r²SCAN run on Ta2VO6 in P4_2/mnm, #136, (001) plane strained biaxially by +2% (remark: not the ground state) finished: strain perpendicular to the (001) plane = -1.343 %
r²SCAN run on MgHg2Hf3Ti3Ag3 in Cmm2, #35, +1% strain along [010], no Poisson relaxation finished: electronic DOS in a window of about ±0.4 eV centered on the Fermi energy = 0.567 states/eV per atom, strain energy = 0.738 meV per atom, uniaxial normal stress (compression negative) = 1.320 GPa
HSE run on Sr2TaNO3 in Immm, +3% biaxial strain in the (001) plane finished: average volume per atom = 15.3 Å3/atom
GGA-PBEsol run on Hf4N2AsS in P-6m2, #187, constrained to the Hf4C2AsS lattice finished: reflectance at 589 nm = 53.64 %, index of refraction n for 589 nm light = 2.997, extinction coefficient at 589 nm = 3.144, index of refraction n for 193 nm light = 2.162, extinction coefficient at 193 nm = 1.612
GGA-PBEsol run on Mg2ZrTiN4 in P2/m, #10 (remark: doubtful) finished: effective mass of electrons = 0.38 m_e
r²SCAN run on In2CuMnS4 in Pmm2, #25 finished: electronic DOS in a window of about ±0.4 eV centered on the Fermi energy = 0.361 states/eV per atom, spin polarisation of the electronic states near the Fermi level = -56.18 %, largest local spin magnetic moment μ_spin = 4.109 μB
r²SCAN run on InGa2NAsP in Pm, #6, 56% unlike-species pairs, Pm ordering finished: average volume per atom = 19.4 Å3/atom
r²SCAN run on Ag2BiGaSe4 in C2/m, #12 finished: ρ = 7.477 g/cm3, mean nearest-neighbor separation = 2.754 angstrom, unit cell dimension a = 13.34 angstrom, unit cell dimension b = 3.955 angstrom, unit cell dimension c = 6.946 angstrom, lattice parameter β (conventional cell) = 100.8 degrees
r²SCAN run on Bi2S2Se in Pnnm, #58 finished: effective mass of electrons = 0.18 m_e
GGA-PBEsol run on Sr2Au2Bi in P4/mbm, #127 finished: calculated energy band gap = 0.00 eV
TASK run on SnAsS3 in C2/m, #12 finished: onset of the high-absorption region (α ≥ 10/μm) = 2.418 eV, reflectance at 589 nm = 30.50 %, index of refraction n for 589 nm light = 3.467, extinction coefficient at 193 nm = 1.725
MN15 run on Cu2Ga4S6IBr in P1, #1 finished: calculated energy band gap = 4.11 eV
PET-MAD-S 1.6 (machine-learned potential) run on Ti5SSe5Te4 in P3m1 (remark: doubtful: it includes the strain energy of another functional's geometry) finished: formation energy from the elements = -1.13 eV atom⁻¹
r²SCAN run on K2NbBr2I4 in I4/mmm finished: formation energy from the elements = -1.32 eV atom⁻¹
rev-vdW-DF2 run on Zr4S5Te3 in Pm, #6 finished: electronic DOS in a window of about ±0.4 eV centered on the Fermi energy = 0.206 states/eV per atom
r²SCAN run on In2Ga3P4As in Cm, -1% uniaxial strain along [100] finished: average volume per atom = 22.7 Å3/atom
HSE run on Ni6CuAgGa4 in I4/mmm, +3% biaxial strain in the (100) plane, other dimensions held finished: electronic DOS in a window of about ±0.4 eV centered on the Fermi energy = 0.342 states/eV per atom, strain energy = 21.92 meV per atom, average of the two in-plane principal stresses (tension taken as positive) = 8.699 GPa
r²SCAN run on Cr2NiGe in P4/mmm, #123 finished: electronic DOS in a window of about ±0.2 eV centered on the Fermi energy = 0.670 states/eV per atom, mean Fermi speed = 3.636 10⁵ m/s
rev-vdW-DF2 run on coronene (C24H12), P = 2 GPa finished: calculated energy band gap = 2.15 eV; vs measured: C24H12 (P21/c): optical gap 2.8 eV (film, 100 nm, electron energy-loss spectroscopy)
PBEsol+D3(BJ) run on Li2Ga2S3Te in C2, #5 finished: average volume per atom = 21.2 Å3/atom
vdW-DF2 run on Ni4Au2CuAgPb8 in C2/m, #12, P = 1 GPa finished: electronic DOS in a window of about ±0.4 eV centered on the Fermi energy = 0.564 states/eV per atom
GGA-PBEsol run on Mo4Rh8Co3Ru in Cm, #8 finished: formation energy from the elements = -0.19 eV atom⁻¹
HSE run on Cd2SSe in P3m1 finished: calculated energy band gap = 1.45 eV
AM05 run on PbLa3Te4 in Cmmm, #65 (remark: doubtful: it includes the strain energy of another functional's geometry) finished: formation energy from the elements = -1.20 eV atom⁻¹
HSE run on Pb2CdSnTe4 in R3m, at 1 GPa finished: average volume per atom = 31.5 Å3/atom
GGA-PBEsol run on Cu4In2Sn in R-3m, #166, P = 3 GPa finished: average volume per atom = 16.4 Å3/atom
rev-vdW-DF2 run on Hg2Zn3Te5 in I-4m2, #119, (001) plane strained biaxially by +1.5% finished: strain energy = 1.964 meV per atom, average of the two in-plane principal stresses (tension taken as positive) = 0.665 GPa
r²SCAN run on Ta4AlW5 in P4/mmm, #123 finished: formation energy from the elements = -0.04 eV atom⁻¹
vdW-DF2 run on YNi3B2 in P6/mmm, #191 finished: average volume per atom = 12.0 Å3/atom
MS2 run on CaZrSi2O7 in C2 (remark: doubtful: it includes the strain energy of another functional's geometry) finished: formation energy from the elements = -3.24 eV atom⁻¹
SCAN run on MnPdNiGa in I-4m2, +2% biaxial strain in the (001) plane, other dimensions held finished: magnetic moment = 1.12 μB per atom
MACE-MPA-0 (machine-learned potential) run on CoFe2Zn in P4mm, #99 finished: G_VRH = 67.62 GPa, Young's modulus (Voigt–Reuss–Hill average) = 177.3 GPa, elastic stiffness constant C11 = 202.6 GPa, elastic stiffness constant C12 = 142.6 GPa, elastic stiffness constant C13 = 132.8 GPa, elastic stiffness constant C33 = 188.2 GPa